Calculated properties

crystal & symmetry & system & theory & result & lab value \\
\hline
monoclinic ScIn$_{6}$AlN$_{8}$ & C2/m & neutral vacancy on the In sublattice (V$_{In}$) (site 1 of 3), 32-atom supercell & r2SCAN & calculated largest energy gap near the Fermi level 0.636 eV; calculated HOMO-LUMO gap 0.000 eV & - \\
InGaAl2N4 & I-42m & neutral In-on-Al antisite, 40-atom cell & AM05 & calculated largest energy gap near the Fermi level 1.871 eV; calculated HOMO-LUMO gap 1.871 eV & - \\
MgPb2Se3 & P-3m1 & Bi substituting for Se (next to 6 Pb), 1 in 12 & r2SCAN & calculated largest energy gap near the Fermi level 0.492 eV; calculated HOMO-LUMO gap 0.000 eV & - \\
RbAlS2 & C2 & Zn substituting for Al (site 1 of 2), 12.5% Zn & r2SCAN & calculated largest energy gap near the Fermi level 3.688 eV; calculated HOMO-LUMO gap 0.000 eV & - \\
delafossite silver indium oxide & - & Cr dopant on an In site (Cr$_{In}$), 1 in every 7 substituted & SCAN0 & calculated largest energy gap near the Fermi level 2.800 eV; calculated HOMO-LUMO gap 2.800 eV; net spin magnetic moment per cell 3 μ_B; largest local spin magnetic moment μ$_{spin}$ 2.914 μ_B & AgInO2 (R-3m): optical gap 2.1 eV (from a Tauc plot, at an unstated temperature, by diffuse reflectance, on a powder) \\
triclinic Re$_{2}$SeTe$_{3}$ & P-1 & neutral vacancy on the Se sublattice (V$_{Se}$), 36-atom supercell & HSE06 & calculated largest energy gap near the Fermi level 0.567 eV; calculated HOMO-LUMO gap 0.567 eV & - \\
rhombohedral SrBi$_{2}$ZrO$_{6}$ & R3 & neutral Bi on the Sr site (Bi$_{Sr}$), 40-atom supercell & rev-vdW-DF2 & calculated largest energy gap near the Fermi level 1.487 eV; calculated HOMO-LUMO gap 0.484 eV & - \\
trigonal Ca$_{2}$Al$_{2}$Se$_{5}$ & P-3m1 & - & HSE06+D3(BJ) & calculated largest energy gap near the Fermi level 1.731 eV; calculated HOMO-LUMO gap 1.731 eV & - \\